1. ZrCrGe (P31m): r2SCAN meta-GGA electronic DOS in a window of about ±0.4 eV centered on the Fermi energy 0.543 states/eV per atom, spin polarisation near the Fermi level -15.91 %, largest atomic spin magnetic moment 2.671 μB
2. ordered HfS$_{1.5}$Te$_{0.5}$ (C2/m, no. 12), freestanding sheet, thickness 1 layer: r²SCAN-L (remark: doubtful: it includes the strain energy of another functional's geometry) heat of formation -1.55 eV/atom
3. Ti2MoSb (P4/mmm): r2SCAN meta-GGA heat of formation -0.37 eV/atom
4. YbNi$_2$P$_2$ (100) surface (I4/mmm, no. 139), 9.6 Å thick: MACE-MPA-0 (machine-learned potential) E$_{surf}$ 1.37 J/m²
5. WPd$_{12}$ (Im$\bar{3}$, no. 204): HSE06 hybrid DFT electronic DOS in a window of about ±0.4 eV centered on the Fermi energy 0.694 states/eV per atom
6. La$_3$Pt$_4$Ge$_2$ (010) surface (C2/m, no. 12), 8.6 Å thick: PET-OMat-S (machine-learned potential) E$_{surf}$ 1.00 J/m²
7. Ti$_2$MnTe$_6$, freestanding sheet: HSE06 hybrid DFT electronic DOS in a window of about ±0.4 eV centered on the Fermi energy 0.234 states/eV per atom, spin polarisation near the Fermi level 46.54 %, largest atomic spin magnetic moment 4.142 μB
8. MgZn2WN4 (I-42m): DFT (PBEsol) G$_H$ 63.15 GPa, Young's modulus (Voigt–Reuss–Hill average) 166.1 GPa, elastic constant C$_{11}$ 214.9 GPa, elastic constant C$_{12}$ 119.5 GPa, elastic constant C$_{13}$ 122.1 GPa
9. Si$_5$C$_7$ (Pm, no. 6), neutral C vacancy (site 5 of 7), 24-atom host supercell, Si-rich regime: r²SCAN+D4 defect formation energy 1.94 eV
10. MoNi2Si3 (Pmc21), neutral Ni vacancy (next to 3 Mo, 2 Ni and 5 Si), 24-atom cell, from the pure elements: vdW-DF-cx (remark: doubtful: it includes the strain energy of another functional's geometry) defect formation energy 2.07 eV
11. Zn$_2$HfO$_4$ (C2/m, no. 12): HSE06 hybrid DFT a-axis lattice constant 11.18 Å, lattice parameter b 3.246 Å, lattice constant c 5.185 Å, mass per unit volume 6.891 g/cm^3, avg. NN distance r$_{NN}$ 1.952 Å, conventional unit cell angle β 107.0 degrees
12. Y6RhIn2 (P-62m), neutral In interstitial, 27-atom cell: r2SCAN meta-GGA electronic DOS in a window of about ±0.4 eV centered on the Fermi energy 1.015 states/eV per atom
13. HgGeSe (110) surface (Pmn2$_1$, no. 31), 6.6 Å thick: HSE12 computed band-gap energy 0.91 eV
14. Ag7Au2 (C2/m): r²SCAN+SOC electronic DOS in a window of about ±0.4 eV centered on the Fermi energy 0.255 states/eV per atom
15. Li2BaSrSb2 (P-3m1): HSE06 hybrid DFT computed widest gap in the density of states around E$_F$ 1.209 eV, computed HOMO-LUMO energy gap ΔE$_{HL}$ 1.209 eV
16. CuPd$_6$AuSn$_4$ (10$\bar{1}$0) surface (P$\bar{3}$m1, no. 164), 11.7 Å thick: HSE06 hybrid DFT computed band-gap energy 0.00 eV
17. Ba$_2$CaB$_2$S$_6$ (100) surface (C2/m, no. 12), 14.9 Å thick: DFT-LDA conduction band minimum below the vacuum level 2.61 eV
18. LaPdGa$_2$Ge (C2, no. 5): r2SCAN meta-GGA a-axis lattice constant 6.034 Å, lattice parameter b 10.74 Å, lattice constant c 4.228 Å, mass per unit volume 7.766 g/cm^3, avg. NN distance r$_{NN}$ 2.680 Å, average nearest-neighbor distance around Ga (CN = 4) 2.553 Å
19. RhTeBr (C2/m, no. 12), freestanding sheet, thickness 1 layer: rVV10 heat of formation -0.44 eV/atom
20. Heusler FeCo$_2$Ga, Zn replacing Fe, 1/8 substitution: optB86b-vdW (remark: doubtful: it includes the strain energy of another functional's geometry) energy of substitution 0.28 eV
21. L12 Pt$_3$Ag (311) surface (Pm$\bar{3}$m, no. 221), 4.8 Å thick: HSEsol computed band-gap energy 0.00 eV
22. ordered CrFe$_2$Al$_{0.25}$Ga$_{0.75}$ (P$\bar{4}$3m, no. 215): DFT (PBEsol) (remark: doubtful) heat of formation -0.04 eV/atom
23. Ru$_3$Ir$_2$Cu$_2$Al$_3$ (P$\bar{1}$, no. 2), neutral Ru vacancy (14-fold site), 30-atom supercell: r2SCAN meta-GGA electronic DOS in a window of about ±0.4 eV centered on the Fermi energy 0.801 states/eV per atom
24. ordered IrSbSe$_{0.75}$S$_{0.25}$ (R3, no. 146): r2SCAN meta-GGA heat of formation -0.56 eV/atom
25. BaPt$_2$Au$_3$ (P6/mmm, no. 191): HSE06 hybrid DFT (remark: doubtful) electronic DOS in a window of about ±0.4 eV centered on the Fermi energy 0.249 states/eV per atom
26. KSrRhH$_6$ (110) surface (F$\bar{4}$3m, no. 216), 10.8 Å thick: DFT-LDA conduction band minimum below the vacuum level 2.29 eV
27. η-Fe$_5$Si$_3$, vanadium replacing Fe (8-fold site), 1/20 substitution: HISS electronic DOS in a window of about ±0.4 eV centered on the Fermi energy 0.181 states/eV per atom, spin polarisation near the Fermi level -0.79 %, M$_{tot}$ per cell 40.72 μB, largest atomic spin magnetic moment 2.678 μB
28. Ruddlesden-Popper distrontium titanate (I4/mmm, no. 139), Te replacing Ti, 1/5 substitution: DD-r²SCANH (remark: doubtful) computed widest gap in the density of states around E$_F$ 2.427 eV; vs experiment: undoped Sr2TiO4 (I4/mmm): band gap = 3.52 eV (powder, 295 K, diffuse reflectance)
29. Pb$_2$SnS$_3$ (010) surface (Imm2, no. 44), 8.8 Å thick: sX-LDA computed band-gap energy 0.54 eV
30. Nb$_2$WSi$_6$ (C222, no. 21), neutral Nb vacancy, 36-atom cell, chemical potentials of the pure elements: HSE06 hybrid DFT (remark: doubtful: it includes the strain energy of another functional's geometry) defect formation energy 3.93 eV
31. Ni$_8$N (111) surface (Fm$\bar{3}$m, no. 225), 16.4 Å thick: HISS (remark: doubtful: this k-mesh is coarse for a metal) work function φ 4.44 eV
32. CaMg$_2$S$_3$ (11$\bar{2}$0) surface (P$\bar{3}$m1, no. 164), 9.4 Å thick: r2SCAN meta-GGA IP 4.88 eV